Formula  Space group  Case  Method  Remark  Volume [Å³/atom]  experiment
MnFe₂Al₃ intermetallic  P4/mmm  -  DFT (r2SCAN)  doubtful: it relaxed to a cell whose proportions differ from the given one's by over 8%  13.1  -
W₄Si₃Ge₅  Imm2  -  hybrid DFT (HSE06)  -  14.3  -
InGa₅Bi₆ intermetallic  P3m1  -  DFT-PBEsol  -  32.8  -
barium beryllium arsenide (Ba₃Be₂As₄)  C2/m  -  DFT-PBEsol  -  25.4  -
Ga₄P₃As  P4̄3m  -  GFN1-xTB (tight binding)  -  22.8  -
calcium lanthanum palladium antimonide (CaLaPd₂Sb₂)  P3̄m1  -  PET-OMat-S (machine-learned potential)  -  25.3  -
strontium calcium hafnium nitride (SrCaHf₂N₄)  P4mm  -  PET-OMAD-S (machine-learned potential)  -  15.9  -
MgZr₂ intermetallic  C2/m  -  mBEEF  -  23.2  -
hafnium titanium oxide (Hf₃TiO₈)  C2/m  -  DFT (r2SCAN)  -  12.0  -
potassium indium oxide (KInO₂)  P6₃/mmc  under biaxial strain of +1% in the (112̄0) plane  r²SCAN+D4  -  14.6  -
Ti₂PdCu intermetallic  P4/mmm  -  DFT (r2SCAN)  -  14.9  -
WMoRu3Ir3  Amm2  -  DFT-PBEsol  -  14.0  -
Sr2SnI6  C2/m  +3% biaxial strain in the (001) plane  PET-OMat-S+D3(BJ) (machine-learned potential)  -  45.0  -
aluminum oxide (Al₂O₃)  Pnma  -  DFT (r2SCAN)  doubtful: two programs disagree under PBEsol  10.7  Al2O3 (R-3c): volume 8.49 Å³/atom (298 K, diffraction)
MgZnGe2As4  Pc  -  DFT-PBEsol  -  23.5  -
CaCu₂SiP  I4mm  -  HISS  -  15.8  -
Y₂Ni₂Ga intermetallic  Immm  under biaxial strain of +1.5% in the (001) plane  hybrid DFT (HSE06)  -  18.8  -
Li2MgGeS2Se2  C2  -  DFT-PBEsol  -  21.9  -
Sc₃Ni₂Hg intermetallic  P4/mmm  -  rMS-RPBEl  -  17.8  -
Lu  P63/mmc  -  DFT-PBEsol  -  27.5  volume 29.50 Å³/atom (diffraction)
SrAsH  P2₁/m  -  r²SCAN+D3(BJ)-ATM+SOC  -  22.0  -
Zr2MoCu  Fm-3m  -  PET-OMAD-S (machine-learned potential)  -  17.3  -
beryllium lead sulfide (BePb₄S₅)  R3̄m  -  MACE-MPA-0 (machine-learned potential)  -  23.7  -
AgYAl  P63/mmc  -  DFT (LDA)  -  20.2  -
Cd4MgS4Se  R3m  +2.4% biaxial strain in the (11-20) plane  r²SCAN+D3(BJ)  -  25.7  -
CsNO₃  Pmmn  under biaxial strain of -1% in the (100) plane  DFT-PBEsol  -  17.1  unstrained CsNO3 (P31): volume 17.70 Å³/atom (diffraction)
rhombohedral KNbO3  R3m  -  vdW-DF2  -  14.0  KNbO3 (P4mm): volume 12.98 Å³/atom (diffraction)
Hf₃SSe₃Te₂  P3m1  -  rVV10  -  27.1  -
Mg2Cd2Zn2Te5Se  C2  -  PET-MAD-S 1.6 (machine-learned potential)  -  31.1  -
V₄CoZn intermetallic  P4/mmm  -  hybrid DFT (HSE06)  -  12.7  -
Y₃Au₂Ga intermetallic  P4/mmm  uniaxially strained by +0.75% along [100]  MACE-MPA-0 (machine-learned potential)  -  23.4  -
SiGe  P6₃mc  -  DFT (r2SCAN)  -  21.3  -